{"formula": "ordered Cs0.75Rb0.25BaI3", "sg": "Pm", "xc": "PET-MAD-S 1.6 (machine-learned potential)", "shear modulus (Hill average) [GPa]": 5.41, "Young's modulus (Hill average) [GPa]": 14.04, "highest zone-centre vibration of the computed cell [cm⁻¹]": 124.5, "energy of mixing from CsBaI3 and RbBaI3 in the Pnma structure [meV/atom]": 0.290, "Poisson's ratio (Hill average)": 0.298, "longitudinal speed of sound in a polycrystal [km/s]": 2.095}
{"formula": "SnMgO2", "sg": "P4/nmm", "case": "(100) surface, 4.7 Å film", "xc": "GGA-PBE", "surface energy [J/m2]": 1.1}
{"formula": "InTeI", "sg": "P2_1/c", "case": "nanosheet, 2-layer", "xc": "HSE06@PBE", "ionization energy [eV]": 6.2}
{"formula": "rhombohedral graphite (carbon)", "sg": "R-3m", "case": "neutral vacancy (V_C), 32-atom supercell at -0.75% equibiaxial strain parallel to (0001), pure elements as reservoirs", "xc": "r2SCAN+rVV10", "remark": "doubtful: it includes the strain energy of another functional's geometry", "defect formation energy [eV]": 8.2, "measured": "C (graphite, P63/mmc): vacancy formation energy = 7 eV (experimental estimate)"}
{"formula": "SC16 gallium arsenide(110) surface", "case": "t_film = 12.2 Å", "xc": "r²SCAN", "ionization energy [eV]": 4.8, "measured": "GaAs (F-43m): ionisation energy = 5.56 eV ((110) face)"}
{"formula": "2H-WSSe", "sg": "P6_3mc", "case": "nanosheet, 4-layer", "xc": "r2SCAN+D3(BJ)", "remark": "doubtful", "electron affinity [eV]": 5.8}
{"formula": "aluminum nitride(10-10) surface", "case": "t_film = 5.4 Å", "xc": "PBE0@PBE", "ionization energy [eV]": 7.0, "measured": "AlN (P63mc): ionisation energy = 9.5 eV (air-exposed epitaxial film, unchanged after sputter and anneal, synchrotron ARUPS)"}
{"formula": "SnSi2Ge3", "sg": "Pmn2_1", "case": "aluminum-for-silicon substitution (Al_Si) (site 1 of 2), 1-in-8 replacement", "xc": "rev-vdW-DF2", "substitution energy [eV]": -0.1}